DFT results

We ran PBE+D3(BJ) on TaMoSe4 (space group P-3m1) and found that its computed energy gap is 0.00 eV.
When W2SSeTe2 (space group P3m1, #156) (at a pressure of 0.5 GPa) is calculated with r2SCAN+rVV10, the computed energy gap is 0.75 eV.
We ran HSE06@PBE on RbYOSe (space group Pmm2) and found that its computed energy gap is 1.66 eV.
We ran HSE06@PBE on Ge4SSe3 (space group P21, #4) (-2.4% uniaxial deformation along [010]) and found that its computed energy gap is 1.07 eV. In the lab, GeS0.25Se0.75 (alloy, Pnma) shows a band gap of 1.27 eV (nanostructure, diffuse reflectance).